Calculated properties

According to PBEsol+D3, LaFBr₂ (P6₃/mmc, No. 194) has a frequency of the lowest Γ-point optical mode (negative values denote imaginary frequencies) of 30.47 1/cm.

At the PET-MAD-S 1.6 (machine-learned potential) level, BeNaP (P6̄m2, No. 187) shows an E_f of -0.57 eV per atom.

According to DFT (PBEsol), Zn₂Hg₄S₃Se₃ (P3m1, No. 156) (-0.75% (0001) biaxial strain) has an E(ε) − E(0) of 0.785 meV/atom and a mean in-plane stress (negative in compression) of -0.677 GPa.

According to MACE-MPA-0 (machine-learned potential), In4Al3As2Sb5 (R3m) has an average volume per atom of 31.4 Å³/atom.

At the SevenNet-0 (machine-learned potential) level, ZnAg₂SiS₄ (I4̄, No. 82) shows a G_H of 15.78 GPa, a Young's modulus E in the Hill approximation of 43.18 GPa, a single-crystal elastic constant C11 of 73.70 GPa, a single-crystal elastic constant C12 of 48.42 GPa, a single-crystal elastic constant C13 of 46.53 GPa and a single-crystal elastic constant C33 of 63.55 GPa.

At the DFT (PBEsol) level, Ir₂HfAl (Fm3̄m, No. 225) (in the MgHfIr₂ lattice) shows an average nearest-neighbor distance of 2.737 Å and a mean bond length between the Al site and its 8 nearest neighbours of 2.737 Å.

According to SevenNet-0 (machine-learned potential), PbZrCaSrO₆ (R3, No. 146) has an E_f of -2.50 eV per atom.

At the MACE-MPA-0 (machine-learned potential) level, Cu₂Pt₃ (R3̄m, No. 166) (at 8 GPa) shows a frequency of the lowest Γ-point optical mode (negative values denote imaginary frequencies) of 50.37 1/cm.

At the HSE06 hybrid DFT level, Ag₂K₂CsH₅ (C2/m, No. 12) (in the CsK₂Na₂H₅ lattice) shows a calculated energy gap of 2.71 eV.

According to r2SCAN meta-GGA, Al₆CuIrTi (P4mm, No. 99) has an a-axis length of 4.228 Å, a lattice constant c of 8.763 Å, a crystallographic density D_x of 4.934 g/cm^3 and an average nearest-neighbor distance of 2.527 Å.

At the rigid-ion Morse (force field) level, B1 BaO shows a total-energy difference E − E_P63/mmc of -68.76 meV/atom.

At the SevenNet-0+D3(BJ) (machine-learned potential) level, In2GaAsSb2 (P3m1) (+1.5% biaxial strain in the (0001) plane, other dimensions held) shows a frequency of the lowest Γ-point optical mode (negative values denote imaginary frequencies) of 21.43 1/cm.

At the DFT (PBEsol) level, Hf₃S₂Se₃Te (Cm, No. 8) (in the Mo₃S₂Se₃Te lattice) shows an electronic DOS in a window of about ±0.2 eV centered on the Fermi energy of 0.518 states/eV per atom.

According to r2SCAN+D3(BJ)-ATM, SnAl₂Se (I4̄2d, No. 122) (remark: without LO-TO splitting) has a highest Γ-point phonon frequency of 351 1/cm.

According to DFT (PBEsol), BaSrCu2S2F2 (P4mm) (remark: doubtful) has a hole effective mass m_h* harmonically averaged over directions of 0.856 m_e.

At the HSE06 hybrid DFT level, MoSi2-type PdTi₂ (I4/mmm, No. 139) (-0.75% (110) biaxial strain) shows a frequency of the lowest Γ-point optical mode (negative values denote imaginary frequencies) of 150.9 1/cm.

According to DD-r2SCANH, Cs₃TeO₄Cl (P4̄3m, No. 215) has a calculated smallest direct gap of 7.229 eV.

According to HSE06 hybrid DFT, Li₂RbCsTe₂ (P4mm, No. 99) (in the CsRbLi₂Se₂ lattice) has a calculated energy gap of 2.96 eV.

According to r2SCAN meta-GGA, V3Mn6Zn2Cd (Cmmm) (remark: doubtful) has an average volume per atom of 14.7 Å³/atom.

According to PET-OMat-S (machine-learned potential), Be2SnSiAs4 (I-4) (-1.6% biaxial strain in the (110) plane) has an average volume per atom of 20.5 Å³/atom.

According to HSE06 hybrid DFT, InMn₂Hf₃ (Cmmm, No. 65) (remark: doubtful: a missing or small moment may come from starting with too little spin, or none) has an average volume per atom of 17.8 Å³/atom.

At the DFT-LDA level, PNO2F6 (Cmmm) (at 1 GPa) shows a calculated smallest direct gap of 3.064 eV.

According to SCAN0, GaIn₃SbAs₃ (Amm2, No. 38) has an average volume per atom of 27.7 Å³/atom.

At the HSE06 hybrid DFT level, ZnBeSeTe (R3m, No. 160) (uniaxial [11̄00] strain of +4.5%) shows a calculated energy gap of 2.12 eV.

At the DD-RSH-CAM+SOC level, SnSTe (I2₁2₁2₁, No. 24) (uniaxial [100] strain of -2%) shows a calculated smallest direct gap of 2.137 eV.

At the r2SCAN+SOC level, WNb₂CN₂ (Amm2, No. 38) ([010]–[001] shear strain: +4.5%) shows an electronic DOS in a window of about ±0.2 eV centered on the Fermi energy of 0.144 states/eV per atom, an E(ε) − E(0) of 13.86 meV/atom and a shear component of the stress tensor of 9.277 GPa.

According to DFT (PBEsol), TiZnN₂ (I4̄2d, No. 122) ([001]–[100] shear strain: +2.25%) has an E(ε) − E(0) of 1.500 meV/atom and a shear component of the stress tensor of 1.812 GPa.

At the DFT (PBEsol) level, Pt₂RbKCs₂C₄ (Cm, No. 8) (remark: doubtful: differences from other cells or methods may come from unequal k-meshes, smearings or other settings) shows a max. Γ phonon freq. (computed cell) of 1809 1/cm.

At the DFT (PBEsol) level, gray tin (Sn) (+3% (001) biaxial strain) shows an average volume per atom of 35.9 Å³/atom. When unstrained Sn (Fd-3m) is measured, the volume is 34.19 Å³/atom (diffraction).

At the vdW-DF2 level, SnMgF₆ (P312, No. 149) shows a bulk modulus B_0 of 50 GPa.

At the PBEsol+U level, PbTiScNaO₆ (R3, No. 146) shows an average electronic part of the relative permittivity of 5.600, a zero-frequency electronic refractive index (directional average) of 2.366 and a refractive index difference n_e − n_o of -0.013.

According to GLLB-SC, AgScSe₂ (P3̄m1, No. 164) has a calculated smallest direct gap of 2.101 eV.